DFT results

Zn2InBi2 in #139, in the Zn2InSb2 lattice by r2SCAN -> electronic density of states near the Fermi level (within about 0.2 eV) 0.337 states/eV per atom
Cd3HgS2Se2 in R3m by PET-OMat-S (machine-learned potential) -> bulk modulus 47 GPa
ZrTeSe in #1, P1 chemical order, 58% hetero-pairs by r2SCAN (remark: doubtful: it includes the strain energy of another functional's geometry) -> configurational energy (Cm ordering taken as zero) -30.80 meV/atom
Fe2AlGe in #42 by PET-OMat-S (machine-learned potential) -> volume 11.8 Å3/atom
Fe10SnSi in #12 by PBEsol+SOC -> electronic density of states near the Fermi level (within about 0.4 eV) 0.850 states/eV per atom, max. atomic spin moment ms 2.441 Bohr magnetons, maximum absolute m_orb over all atomic sites 0.065 Bohr magnetons
La4PdO8 in #65 by PET-OMAD-S (machine-learned potential) (remark: without LO-TO splitting) -> top zone-centre optical mode 644 cm⁻¹
PbHg3S3Te in #160 by HSE06 -> calculated E_gap 0.51 eV
TlAgPtF6 in #149 by TASK -> calculated smallest direct gap 2.243 eV
Sr2HgAsSb in #36, under biaxial strain of -0.5% in the (001) plane by evGW0@r2SCAN -> calculated smallest direct gap 0.364 eV
MgHfZrAg in #99 by PBEsol (remark: without LO-TO splitting) -> top zone-centre optical mode 229 cm⁻¹
AuInGeSe4 in #82, in the AgInGeSe4 lattice by GAM -> me* 0.10 m_0
Co3AgAl4 in #156, in the Co3CuAl4 lattice by rVV10 -> calculated E_gap 0.00 eV
MnIr8 in #139 by PBEsol+DMFT -> largest screened d-shell local moment in the paramagnetic phase 1.646 Bohr magnetons, max. d-shell μ_inst 2.627 Bohr magnetons, mass enhancement factor 1.660
Mg2PN3 in Cmc21, +2.4% biaxial strain in the (100) plane, other dimensions held by MACE-MPA-0 (machine-learned potential) -> energy relative to the unstrained structure 12.82 meV/atom, average in-plane stress (tensile positive) 7.428 GPa
CaCo3SiGe3O12 in #148 by PBEsol -> bulk modulus 224 GPa
InAl3P4 in #38 by PBEsol+D3 -> me* 0.33 m_0
YInMn2O7 in #74 by evGW0@r2SCAN -> calculated E_gap 3.19 eV
Cu3Ga in Fm-3m, on the lattice of Co3Ga by PBEsol -> bulk modulus 233 GPa
CoPt3Fe12 in #123 by EAM (force field) (remark: doubtful: it relaxed to a cell whose proportions differ from the given one's by over 8%; without LO-TO splitting) -> top zone-centre optical mode 322 cm⁻¹
LaCu7O12 in #204 by mBEEF -> electronic density of states near the Fermi level (within about 0.4 eV) 0.379 states/eV per atom
NaInO2 in #122 by optB86b-vdW -> calculated smallest direct gap 1.452 eV [measured: NaInO2 (rhombohedral delafossite, R-3m): band gap = 3.9 eV (powder, diffuse reflectance spectroscopy)]
CaInSbSe in R3m by PBEsol -> volume 35.2 Å3/atom
MoSe2 in #187, at 2 GPa by PBEsol -> hole effective mass (harmonic mean over directions) 1.054 m_0 [measured: MoSe2 (phase not stated): hole mass = 0.67 m_e (monolayer, spin-resolved, lighter of two spin-split valence bands)]
Sc3P2Bi in #194 by PBEsol (remark: doubtful: the average over energy may be far from the value at the Fermi level itself, and can even change the other way) -> electronic density of states near the Fermi level (within about 0.4 eV) 0.401 states/eV per atom
PbSn2Mg2Te5 in #107, [110] axis strained by +3%, remaining dimensions unchanged by HSE06 -> calculated smallest direct gap 0.924 eV, energy relative to the unstrained structure 8.242 meV/atom, σ (uniaxial, tension positive) 2.720 GPa
Ge2TeSe6 in #12 by r2SCAN+rVV10 -> volume 24.6 Å3/atom
FeCoPd4Ni5 in Cm by r2SCAN -> electronic density of states near the Fermi level (within about 0.4 eV) 0.840 states/eV per atom, electron spin polarization in an energy window around EF -66.60 %, max. atomic spin moment ms 3.273 Bohr magnetons
Ba2TaO4 in #139, +1.6% strain applied along the [001] axis by PBEsol -> volume 15.8 Å3/atom
Si2S3Se in Fmm2, at 12 GPa by HSEsol -> electronic density of states near the Fermi level (within about 0.2 eV) 0.288 states/eV per atom
PtCuGaIn in #216 by HSE06 -> calculated E_gap 0.00 eV
Fe4Al in #87 by r2SCAN -> total magnetic moment per atom 2.05 μB per atom
Ti3S4Te2 in #164 by LDA -> electronic density of states near the Fermi level (within about 0.2 eV) 0.401 states/eV per atom